{"compound": "C2InNb4Ni", "space_group": "P-6m2", "system": "neutral In_Nb defect (site 2 of 2), 32-atom cell, from the pure elements", "method": "DFT-r2SCAN", "formation energy [eV]": 2.28}
{"compound": "BBaBiS4", "space_group": "P-1", "method": "DFT-r2SCAN", "lattice constant a [Å]": 6.270, "lattice constant b [Å]": 7.675, "lattice constant c [Å]": 8.202}
{"compound": "Ga2NiSc6", "space_group": "P-62m", "system": "neutral V_Sc defect (14-fold site), 27-atom cell", "method": "DFT-HSE06", "remark": "doubtful", "net spin moment of the cell [μB]": 5.146}
{"compound": "Hf3ZrMn2", "space_group": "P4/mmm", "system": "neutral Mn-on-Hf antisite (14-fold site), 24-atom cell", "method": "DFT-PBEsol", "remark": "doubtful", "density of states within about 0.4 eV of the Fermi level [states/eV per atom]": 1.220, "spin polarisation near the Fermi level [%]": -23.85, "net spin moment of the cell [μB]": 1.305, "largest spin moment on one atom [μB]": 2.707}
{"compound": "Co5Fe2Ni2Si(1 1 0)", "space_group": "P4/mmm", "system": "6.9 Å film", "method": "BEEF-vdW", "work function [eV]": 4.83}
{"compound": "Al3As7Ga2In2", "space_group": "Cm", "system": "neutral V_As defect (site 2 of 7), 56-atom cell, from the pure elements", "method": "DFT-PBEsol", "remark": "doubtful", "formation energy [eV]": 2.00}
{"compound": "MoS2Te6W3", "space_group": "Pmm2", "system": "Sb_W defect (site 3 of 3), 1 in 6", "method": "DFT-HSE06", "computed gap between filled and empty levels [eV]": 0.000}
{"compound": "Be2La2O5", "space_group": "C2/c", "method": "DD-r2SCANH", "computed widest gap near the Fermi level [eV]": 6.649, "computed gap between filled and empty levels [eV]": 6.649}
{"compound": "AlAs5B2Ga2", "space_group": "R3m", "method": "DFT-HSE06", "remark": "doubtful: it includes the strain energy of another functional's geometry", "formation energy [eV/atom]": -0.15}
{"compound": "BNi6Sn2", "space_group": "Fm-3m", "method": "DFT-r2SCAN", "lattice constant a [Å]": 7.550, "density [g/cm³]": 9.267, "mean distance to the nearest neighbour [Å]": 2.102, "shortest distance between two atoms [Å]": 1.940}
{"compound": "Mn2FeGa", "space_group": "F-43m", "system": "(110) surface, 8.0 Å film", "method": "rev-vdW-DF2", "remark": "doubtful", "computed band gap [eV]": 0.00}
{"compound": "Rb2As2SSe3", "space_group": "P1", "system": "Sn substituting for As (site 1 of 2), 1 in 8", "method": "r2SCAN50", "remark": "doubtful", "computed widest gap near the Fermi level [eV]": 3.528}
{"compound": "AgKSe(1 0 0)", "space_group": "P4/nmm", "system": "13.3 Å film", "method": "PBEsol+D3(BJ)", "computed band gap [eV]": 0.62}
{"compound": "KP2Rh2(1 0 0)", "space_group": "I4/mmm", "system": "7.8 Å film", "method": "DFT-PBEsol", "density of states within about 0.2 eV of the Fermi level [states/eV per atom]": 0.676}
{"compound": "CInZr3(1 1 0)", "space_group": "C2/m", "system": "8.4 Å film", "method": "DFT-r2SCAN", "mean distance to the nearest neighbour [Å]": 2.381, "distance between the film's outermost nuclei [Å]": 7.476, "shortest distance between two atoms [Å]": 2.203}
{"compound": "inverse perovskite Ba3OSi", "system": "neutral V_Si defect, 40-atom cell, from the pure elements", "method": "DFT-HSE06", "remark": "doubtful: it includes the strain energy of another functional's geometry", "formation energy [eV]": 2.53}
{"compound": "A15 trivanadium silicide", "space_group": "Pm-3n", "method": "DFT-HSE06", "volume [Å³/atom]": 12.7, "experiment": "volume 13.03 Å³/atom (diffraction)"}
{"compound": "AgAu6Ba2Zn", "space_group": "C2/m", "method": "MACE-MPA-0 (machine-learned potential)", "remark": "doubtful", "volume [Å³/atom]": 26.4}
{"compound": "Ba2SnTeS6", "space_group": "Pmn21", "method": "DFT-PBEsol", "volume [Å³/atom]": 25.5}
{"compound": "Al2BInN4", "space_group": "P-42m", "system": "Sc_In defect, 1 in 8", "method": "DFT-PBEsol", "substitution energy [eV]": -3.01}
{"compound": "WMo5N3", "space_group": "P3m1", "system": "neutral Mo vacancy (site 1 of 5), 36-atom cell, from the pure elements", "method": "DFT-PBEsol", "formation energy [eV]": 2.36}
{"compound": "AlFeSi", "space_group": "I4mm", "system": "neutral Fe_Al defect, 27-atom cell", "method": "DFT-r2SCAN", "density of states within about 0.4 eV of the Fermi level [states/eV per atom]": 0.203, "spin polarisation near the Fermi level [%]": 12.76, "net spin moment of the cell [μB]": 10.02, "largest spin moment on one atom [μB]": 2.273}
{"compound": "IrRh2W", "space_group": "Amm2", "system": "Mo_W defect (site 2 of 2), 1 in 8", "method": "SCAN+rVV10", "density of states within about 0.4 eV of the Fermi level [states/eV per atom]": 0.634}
{"compound": "WMo3S2Te6", "space_group": "Imm2", "system": "neutral Te vacancy (next to 3 Mo), 24-atom cell, from the pure elements", "method": "r2SCAN+rVV10", "formation energy [eV]": 2.91}